hybrid DFT (HSE06) gives TlIr₅ (Cmmm) an energy of formation of 0.31 eV per atom.
hybrid DFT (HSE06) predicts that Rb2HgSe (Fm-3m) (on the lattice of Cs2HgSe) has a computed band gap of 2.45 eV.
MS2 predicts that Sc2AlIn (Fm-3m) has a volume of 20.7 Å³ per atom.
DFT (r2SCAN) predicts that Pd₂CoSi₆ (P-3m1) has a density of states within about 0.2 eV of the Fermi level of 0.172 states/eV per atom.
DFT (PBEsol) gives GeSe2 (C2221) a computed smallest direct gap of 1.093 eV. When GeSe2 (P21/c) is measured, the band gap is 2.5 eV (crystalline).
r2SCAN+SOC predicts that Al₂Ru (I4/mmm) has a volume of 13.7 Å³ per atom.
hybrid DFT (HSE06) gives In₂YNaCl₆ (R3) (remark: without LO-TO splitting) a top optical phonon of 268 cm⁻¹.
r2SCAN-L predicts that Nb₂TiZr₃N₆ (C2/m) has a computed band gap of 0.00 eV.
SevenNet-l3i5+D3(BJ) (machine-learned potential) gives In2SnSi3O11 (P1) (remark: without LO-TO splitting) a top optical phonon of 1082 cm⁻¹.
SevenNet-0 (machine-learned potential) gives GaY (Cmcm) a volume of 24.1 Å³ per atom. Experiment gives GaY (Cmcm) a volume of 23.79 Å³/atom (diffraction).
DFT (r2SCAN) gives PtCaBN (P4/nmm) an elastic constant C33 of 273.7 GPa, an elastic constant C44 of 67.31 GPa, a Poisson's ratio (Hill average) of 0.291, a longitudinal speed of sound in a polycrystal of 5.602 km/s, a transverse speed of sound in a polycrystal of 3.043 km/s and an elastic Debye temperature of 423.4 K.
DFT (PBEsol) predicts that Rh₂ZrSc (P4/mmm) has a lowest optical phonon at the zone centre (negative if imaginary) of 108.6 cm⁻¹, a resistivity from phonons at 300 K (in the basal plane) of 20.81 μΩ cm, a resistivity from phonons at 300 K (along c) of 17.90 μΩ cm, an electron-phonon coupling constant λ of 0.557 and an electrons' mean free path at 300 K of 5.315 nm.
DFT (r2SCAN) gives Co₂TaB₂ (I4/mmm) a density of states within about 0.2 eV of the Fermi level of 0.496 states/eV per atom.
rVV10 gives Hf2ZrS2TeSe3 (Cm) an energy of formation of -1.33 eV per atom.
hybrid DFT (HSE06) predicts that Ge₃Si₄C₇ (R3m) has an energy of formation of -0.01 eV per atom.
DFT (PBEsol) predicts that Al₃In₂As₄Sb (R3m) has a transverse speed of sound in a polycrystal of 2.594 km/s and an elastic Debye temperature of 289.8 K.
hybrid DFT (HSE06) predicts that In₃NaP₂Te₂ (P-4m2) (under biaxial strain of -1% in the (001) plane) has a computed smallest direct gap of 1.242 eV, an energy relative to the unstrained cell of 1.270 meV/atom and a mean in-plane stress, positive in tension of -0.657 GPa.
r2SCAN0 gives AlGa₄InNP₅ (Cm) an energy of mixing from In5AlNP5 and Ga5AlNP5 in the Cm structure of -43.93 meV/atom.
hybrid DFT (HSE06) gives Rh₃Pt (Pm-3m) a density of states within about 0.2 eV of the Fermi level of 0.994 states/eV per atom and a mean Fermi velocity of 5.555 10⁵ m/s.
DFT (r2SCAN) predicts that Si₂C₃ (I-4m2) (under 10 GPa pressure) (remark: without LO-TO splitting) has a top optical phonon of 1067 cm⁻¹.
DFT-LDA predicts that Cu₃RhAg (P2/m) (remark: doubtful: it includes the strain energy of another functional's geometry) has an energy of formation of 0.20 eV per atom.
mBJ gives RbClF (I4/mmm) a mean electron mass of 4.28 electron masses.
DFT (r2SCAN) gives MgSnPb₂Se₄ (Pm) a lowest optical phonon at the zone centre (negative if imaginary) of 18.80 cm⁻¹, a mean electronic relative permittivity of 8.024 and a long-wavelength refractive index (mean over directions) of 2.833.
revTPSS gives Co2CuAl (Fm-3m) a net moment of 0.31 μB per atom.